crystal & symmetry & expt. & method & calculated E_gap [eV] \\
\hline
Mg8Cd3SnS12 & P1 & - & r2SCANh & 2.4 \\
ZnIn2SeS3 & P2/m & - & DFT-HSE06 & 2.1 \\
Bi2MgTiO6 & R3 & - & DFT-HSE06 & 4.0 \\
Cd4B6O13 & I-43m & - & DFT-HSE06 & 4.2 \\
SrPbO2 & C2/c & - & DD-RSH-CAM with spin-orbit coupling & 2.7 \\
KNaO & P4/nmm & - & DFT-HSE06 & 3.8 \\
CsSb2S4 & P-1 & band gap = 2.05 eV (experimental gap quoted from McCarthy and Kanatzidis) & DFT-HSE06 & 2.1 \\
Y8CrV7O32 & I-4 & - & B3LYP & 2.8 \\
MgCdSn2P4 & I-4 & - & DFT-HSE06 & 1.7 \\
orthorhombic ZnGeN2 & Pna2_1 & band gap = 3.2 eV & DFT-r2SCAN & 2.3 \\
HgZnO2 & R-3m & - & r2SCANh & 2.0 \\
Cd4OS3 & Pmn2_1 & - & DD-r2SCANH with spin-orbit coupling & 2.3 \\
NaAlTe2 & Ibam & - & DFT-r2SCAN & 1.9 \\
CdAlSbS & Cc & - & DFT-HSE06 & 1.6 \\
Lu2MgTe4 & Fd-3m & - & DFT-HSE06 & 1.4 \\
NaMnCl4 & C2/c & - & DFT-HSE06 & 2.6 \\